Calculated properties

PET-OMat-S (machine-learned potential) run on Bi2IrZr6 (P-62m) finished: Hill-averaged shear modulus GH = 43.99 GPa, Young's modulus (Voigt–Reuss–Hill average) = 115.7 GPa, c11 = 159.5 GPa, c12 = 78.00 GPa, c13 = 82.53 GPa, c33 = 135.2 GPa
PET-MAD-S 1.6 (machine-learned potential) run on GaScY(100) slab (P4/nmm), 10.6 Å film finished: E_surf = 1.31 J m⁻²
DFT (r2SCAN) run on CuLaO3 (Ama2) finished: E_f = -2.24 eV atom⁻¹
HISS run on SnSiGe2(010) slab (Pmc21), 21.3 Å film, hydrogen-capped finished: calculated direct band gap = 1.068 eV
rev-vdW-DF2 run on Sn2Ag2Ba (I4/mmm) finished: mean density of states in a window of roughly ±0.4 eV centred on EF = 0.395 states/eV per atom
DFT (r2SCAN) run on Zn3SeTe2 (Cc) finished: E_f = -0.65 eV atom⁻¹
DFT (r2SCAN) run on dicobalt boride (I4/mcm) finished: mean atomic volume = 8.6 Å^3/atom [measured: volume 8.85 Å³/atom (diffraction)]
DFT (r2SCAN) run on IrV3TiZr (R3m) finished: bulk modulus K = 193 GPa
DFT (r2SCAN) run on AlPtRuTi (P4mm), zirconium atom occupying a titanium lattice site, 1 in 8 finished: substitution energy E_sub = 0.41 eV
OFR2 run on Pd3WTi2Ge3 (Amm2), neutral missing palladium atom (site 1 of 2), 36-atom cell, from the pure elements (remark: doubtful: it includes the strain energy of another functional's geometry) finished: formation enthalpy = 1.31 eV
r2SCAN+SOC run on CuWTa2(110) slab (P4/mmm), 6.9 Å film finished: work function = 4.78 eV
DFT (r2SCAN) run on Ni2Cu4Sn7Sb (Pm) (remark: doubtful: it includes the strain energy of another functional's geometry) finished: ΔE_mix vs. R-3m NiCu2Sn4 and R-3m NiCu2Sb4 = 6.625 meV atom⁻¹
hybrid DFT (HSE06) run on Al3CuMg3Ge2(10-10) slab (P-62m), 11.6 Å film finished: calculated bandgap energy = 0.00 eV
PET-MAD-S 1.6 (machine-learned potential) run on In12MgCa3 (P4/mmm), neutral interstitial helium atom, 32-atom cell, from the pure elements finished: formation enthalpy = 1.93 eV
DFT (r2SCAN) run on Rh6Mg2C(111) slab (Fm-3m), 4.5 Å film finished: work function = 4.72 eV
DFT (r2SCAN) run on Zn2CuBa (R-3m) finished: mean density of states in a window of roughly ±0.2 eV centred on EF = 0.599 states/eV per atom, average band velocity magnitude at EF = 5.371 10⁵ m/s
DFT (r2SCAN) run on GaV3N (Cmcm), neutral missing vanadium atom (site 1 of 2), 30-atom cell, from the pure elements finished: formation enthalpy = 2.17 eV
DFT-PBEsol run on Pb2Rh2TiHfLi2 (P-4m2) finished: median optical transition energy = 2.626 eV, ΔE_mix vs. F-43m LiHfRhPb and F-43m LiTiRhPb = 2.522 meV atom⁻¹
N12 run on Sn4AgPd15 (P4/mmm) finished: mean density of states in a window of roughly ±0.4 eV centred on EF = 0.634 states/eV per atom
DFT-PBEsol run on RuBa2H6 (Fm-3m), neutral missing ruthenium atom, 36-atom cell finished: M_tot per cell = 2 μ_B, maximum atom-resolved spin moment = 0.495 μ_B
vdW-DF2 run on Ni2MoSi3 (Pmc21), vanadium atom occupying a molybdenum lattice site, 1 in 4 finished: substitution energy E_sub = 0.13 eV
hybrid DFT (HSE06) run on Pb2SrC3O9 (C2) finished: mean atomic volume = 14.8 Å^3/atom
DFT-PBEsol run on BiCdKCl6 (P312) (remark: doubtful) finished: hole effective mass (harmonic mean over directions) = 5.833 m_0
DFT (r2SCAN) run on AlAu6MgBa2 (R-3m) finished: mean density of states in a window of roughly ±0.2 eV centred on EF = 0.415 states/eV per atom